DFT results

With PBE+D3(BJ), we obtain for a sheet of InGaS2 (R3m) (3 layers) a cleaving energy of 0.31 J/m^2.

Calculations on a (010) thin film of FeSb2 (about 10 Å thick, with Sn for the outermost Sb) with DFT (PBE) yield a DOS within ~0.2 eV of EF of 0.918 states/eV per atom, a spin polarisation of the electronic states near the Fermi level of -32.00 % and a maximum site-projected spin moment of 1.929 μB.

Calculations on monoclinic CuZr2 (C2/m, No. 12) with DFT (r2SCAN) yield a DOS within ~0.4 eV of EF of 0.926 states/eV per atom.

Calculations on Cs2TiF6 (P-3m1) with DFT (PBE) yield a mean atomic volume of 19.8 Å³ per atom. In experiments on it, the volume is 18.59 Å³/atom (295 K, diffraction).

With r2SCAN0, we obtain for orthorhombic GeO8Si2Sn (Cmm2, No. 35) a computed widest DOS gap near the Fermi level EF of 5.288 eV and a computed E_LUMO − E_HOMO of 5.288 eV.

Calculations on orthorhombic IrO4W (Cmmm, No. 65) with PET-MAD-S 1.6 (machine-learned potential) yield an incompressibility of 258 GPa.

Calculations on carbon at the boron position (C_B) in rhombohedral BRh3Sc (R-3m, No. 166) (1 in 7) with DFT (r2SCAN) (remark: doubtful: it includes the strain energy of another functional's geometry) yield a substitution energy of 0.96 eV.

Calculations on rhombohedral CdPbTe2 (R3m, No. 160) with r2SCAN+D3(BJ) yield a formation enthalpy of -0.28 eV atom⁻¹.

With vdW-DF, we obtain for a neutral Ge vacancy in W3Ge2Si4 (Fmm2) (27-atom cell) a DOS within ~0.4 eV of EF of 0.345 states/eV per atom.

Calculations on the orthorhombic N3NaSi2(110) surface (Cmc21, No. 36) (14.3 Å film) with revTPSS yield an electron affinity (EA) of 1.11 eV.

Calculations on monoclinic KSb2 (C2/m, No. 12) with DFT (r2SCAN) yield an a-axis lattice constant of 13.46 Å, a b-axis lattice constant of 4.177 Å, a c-axis lattice parameter of 8.559 Å and a β angle of the conventional unit cell of 103.9 °. Experimentally, it has a = 14.055, b = 4.233, c = 7.053 Å (single crystal, 120 K, single-crystal X-ray diffraction, on the paper's own axes).

With DFT (LDA), we obtain for a 2D slab of monoclinic Mo3SnTe8 (Pm, No. 6) (2 layers) (remark: doubtful) a work function φ of 4.78 eV.